DFT results

Task: estimate the DFT (PBEsol) result for In4GaP3As2 in R3m (-2.4% biaxial strain in the (0001) plane).
Answer: volume 24.6 Å³ per atom

Task: estimate the r2SCAN meta-GGA result for La2NiSiSe6 in No. 123 (external pressure of 5 GPa).
Answer: volume 21.4 Å³ per atom

Task: estimate the PBEsol+D3(BJ) result for B2 MgAg in Pm-3m.
Answer: volume 16.7 Å³ per atom
Measurements on it find a volume of 17.64 Å³/atom (diffraction).

Task: estimate the vdW-DF-cx result for CoAgAs4 in No. 14.
Answer: volume 17.9 Å³ per atom